Computed values

tetragonal barium tungsten oxide (BaWO₄) (I4₁/amd, No. 141) | DFT (PBEsol) (remark: without LO-TO splitting) | highest-frequency Γ mode without LO–TO splitting 941 cm^-1; vs lab value: BaWO4 (scheelite, I41/a): highest zone-centre phonon 926 cm⁻¹ (single crystal, 300 K, Raman scattering)
trigonal germanium(IV) selenide (GeSe₂) (P3₁21, No. 152) | HSE06 hybrid DFT | min. optical phonon freq. at Γ (imag. as negative) 26.07 cm^-1
orthorhombic La₃P₂Se (Immm, No. 71) | DFT (PBEsol) | volume 26.9 Å3/atom
Na2Li2SnO4 (C2/m), +1.5% uniaxial strain along [100] | r2SCAN meta-GGA | largest Sn–ligand distance in the first coordination shell 2.142 Å | average lateral strain -0.203 %
orthorhombic GeSi₂Ti₂V (Cmmm, No. 65) | HSE06 hybrid DFT (remark: doubtful: it includes the strain energy of another functional's geometry) | formation energy -0.47 eV atom⁻¹
BaPdInSi2 (I4mm) | SevenNet-l3i5 (machine-learned potential) | formation energy -0.47 eV atom⁻¹
η-AuSn₄ (Ccce, No. 68), +1.6% uniaxial strain along [001], other dimensions held | DFT (PBEsol) | DOS near EF (about ±0.2 eV) 0.456 states/eV per atom | strain energy Es 1.768 meV atom⁻¹ | uniaxial tensile stress (negative in compression) 1.439 GPa
L12 TiCo3 (Pm-3m) | DFT (PBEsol) | formation energy -0.28 eV atom⁻¹
hexagonal C₂SiZr (P6₃mc, No. 186) | PBEsol on HSE06 bands + spin-orbit coupling | directionally averaged electron mobility at 300 K 261.1 cm²/(V s) | μe in the basal plane at 300 K 254.6 cm²/(V s) | c-axis electron mobility at 300 K 273.9 cm²/(V s) | directionally averaged electron mobility in the plane of the applied strain at T = 300 K 254.6 cm²/(V s) | electron mobility μe normal to the strain plane at 300 K 273.9 cm²/(V s) | p-type carrier mobility at 300 K (orientational average) 177.2 cm²/(V s)
Ti2NiPtGe2 (P-4m2) | HSE06 hybrid DFT (remark: doubtful: it includes the strain energy of another functional's geometry) | formation energy referenced to the F4̄3m phases of TiPtGe and TiNiGe 24.32 meV atom⁻¹
trigonal As₂Mg₂Sr (P3̄m1, No. 164) | PET-OMAD-S (machine-learned potential) | average κL at 300 K 6.478 W/(m·K) | κ_lat ⊥ c at 300 K 6.530 W/(m·K) | lattice contribution to the c-axis thermal conductivity at 300 K 6.374 W/(m·K) | isotopically pure lattice thermal conductivity κ_pure at 300 K, averaged over x, y and z 6.542 W/(m·K)
Cd2Zn3SeTe4 (R3m) | PET-OMAD-S+D3(BJ) (machine-learned potential) | formation energy -0.33 eV atom⁻¹
Mg3ZnO4 (Pmm2), at 8 GPa | PET-OMat-S (machine-learned potential) | average κL at 300 K 31.28 W/(m·K) | isotopically pure lattice thermal conductivity κ_pure at 300 K, averaged over x, y and z 32.64 W/(m·K)
tetragonal AlAuI₄ (I4̄, No. 82) | PET-OMAD-S+D3(BJ) (machine-learned potential) | volume 33.5 Å3/atom
monoclinic AgGaZr (C2/m, No. 12) | AM05 | DOS near EF (about ±0.2 eV) 0.623 states/eV per atom
orthorhombic CuIrN₂Sr₂ (Pmmm, No. 47), on the lattice of Ca2IrCuN2 | r2SCAN meta-GGA | min. optical phonon freq. at Γ (imag. as negative) 85.42 cm^-1
orthorhombic Ba₃S₄Sn (Pmm2, No. 25), at 6 GPa | AM05 | volume 26.3 Å3/atom
tetragonal ordered TiTa₀.₅Nb₀.₅C₂ (P4mm, No. 99) | DFT-LDA | DOS near EF (about ±0.2 eV) 0.265 states/eV per atom
cubic cadmium(II) oxide (CdO) (Fm3̄m, No. 225), +1.2% biaxial strain in the (001) plane | HISS (remark: doubtful) | calculated band gap 1.79 eV; vs lab value: unstrained CdO (Fm-3m): band gap 0.84 eV (100 K, thermoreflectance)
cubic Ge₄Hf₄PdPt₃ (P4̄3m, No. 215) | OFR2 | electron effective mass 0.87 m₀
PtB (I4/mmm) | BEEF-vdW | calculated band gap 0.00 eV
tetragonal AsBr₂Cd₄Sb (I4̄, No. 82) | PET-OMat-S (machine-learned potential) | formation energy -0.41 eV atom⁻¹
trigonal ordered WS₁.₅Te₀.₅ (P3m1, No. 156), -1% uniaxial strain along [11-20] | HSE06+D3(BJ) | calculated lowest direct bandgap 1.444 eV
stannite CuZn2InS4 (I-42m) | AM05 | volume 20.1 Å3/atom